DFT results

compound & space group & system & lab value & functional & remark & result \\
\hline
trigonal Au1 Bi1 Ge1 & P3m1 & - & - & HSE & without LO-TO splitting & highest Γ-point phonon frequency 155 1/cm \\
orthorhombic Ag1 Cu1 Sn1 & Amm2 & - & - & r²SCAN & - & formation enthalpy 0.2 eV/atom \\
rhombohedral N2 Sc1 Ti1 & R$\bar{3}$m & - & - & r²SCAN & - & ρ(300 K) 15 μΩ·cm \\
cubic In2 N1 Zr6 & Fm$\bar{3}$m & with the lattice vectors of Ti$_6$In$_2$N & - & HISS & - & calculated band gap 0.0 eV \\
monoclinic O8 Pb1 Sn1 Sr1 Ti2 & Cm & - & - & HSE & - & calculated band gap 3.6 eV \\
tetragonal Mo1 N2 Ti1 & I4$_1$/amd & - & - & HSEsol & - & calculated band gap 0.0 eV \\
CaZn4SeTe4 & Imm2 & - & - & TASK & - & hole eff. mass (directional harmonic avg.) 0.661 m_e \\
hexagonal Al2 Y1 & P6/mmm & -2% (0001) biaxial strain & - & HSE & without LO-TO splitting & highest Γ-point phonon frequency 400 1/cm \\
W4S5Se3 & P3m1 & - & - & optB86b-vdW & - & calculated lowest direct band-gap energy E$_{dir}$ 0.705 eV \\
trigonal As2 F2 O6 Ti1 & P$\bar{3}$m1 & - & - & rVV10 & doubtful & hole eff. mass (directional harmonic avg.) 2.099 m_e \\
tetragonal Ca1 Ge1 Mg1 & P4/nmm & - & - & LDA & - & volume 23 Å3/atom \\
hexagonal Hf2 N2 Se1 & P6$_3$/mmc & +1.5% (0001) biaxial strain & - & PET-OMat-S (machine-learned potential) & - & lowest q = 0 optical phonon frequency ν$_{opt}$ (minus sign if imaginary) 51.85 1/cm \\
rhombohedral Be1 Te2 Zn1 & R3m & +4.5% biaxial strain parallel to (0001), zero out-of-plane strain & - & GGA-PBEsol & without LO-TO splitting & highest Γ-point phonon frequency 442 1/cm \\
tetragonal Ca1 Cu1 F1 Te1 & P4/nmm & -1.5% (001) biaxial strain & - & r2SCANh & - & calculated band gap 2.7 eV \\
rhombohedral S2 Sn1 Zn1 & R3m & +1.5% (0001) biaxial strain & - & rev-vdW-DF2 & - & calculated lowest direct band-gap energy E$_{dir}$ 0.930 eV \\
BSi2As & I-42d & +1.5% biaxial strain in the (001) plane, other dimensions held & - & LDA & doubtful: the gap is so narrow that the bands may be crossed or inverted & calculated lowest direct band-gap energy E$_{dir}$ 0.027 eV \\
cubic Mo1 Pt1 Ti2 & Fm$\bar{3}$m & - & - & SevenNet-l3i5 (machine-learned potential) & - & lowest q = 0 optical phonon frequency ν$_{opt}$ (minus sign if imaginary) 109.5 1/cm \\
AlVO4 & C2/m & - & - & r²SCAN & doubtful & hole eff. mass (directional harmonic avg.) 3.303 m_e \\
cubic N1 Pt1 V3 & Pm$\bar{3}$m & - & - & GGA-PBEsol & without LO-TO splitting & highest Γ-point phonon frequency 729 1/cm \\
monoclinic O7 Sr2 Ta2 & C2/m & with the lattice vectors of Ca$_2$Ta$_2$O$_7$ & unstrained O7 Sr2 Ta2 (Cmcm): band gap 4.6 eV & HSE03+SOC & - & calculated band gap 6.0 eV \\
rocksalt MgSe & - & shear strain of +1.8% between the [110] and [001] directions & unstrained MgSe (zincblende, F-43m): band gap 4.0 eV & evGW@r2SCAN & - & calculated lowest direct band-gap energy E$_{dir}$ 4.406 eV \\
rhombohedral Ga1 N1 & R3m & +1.6% (0001) biaxial strain & unstrained Ga1 N1 (wurtzite, P63mc): electronic permittivity 5.35 (high-frequency), refractive index 2.5 (298 K, near band gap energy) & GGA-PBEsol & - & lowest q = 0 optical phonon frequency ν$_{opt}$ (minus sign if imaginary) 87.81 1/cm; relative permittivity ε$_r$ (electronic contribution, averaged over directions) 6.135; zero-frequency electronic refractive index (directional average) 2.477 \\
2H-MoTe$_2$ & - & - & thermal conductivity 2.5 W/(m K) (single crystal, along c, 300 K, TDTR) & r2SCAN+rVV10 & doubtful & phonon thermal conductivity along the c-axis at room temperature 2.497 W/(m K) \\
trigonal Mg2 S3 Sr1 & P$\bar{3}$m1 & with the lattice vectors of CaMg$_2$S$_3$ & - & PBEsol+D3(BJ) & - & calculated lowest direct band-gap energy E$_{dir}$ 2.842 eV \\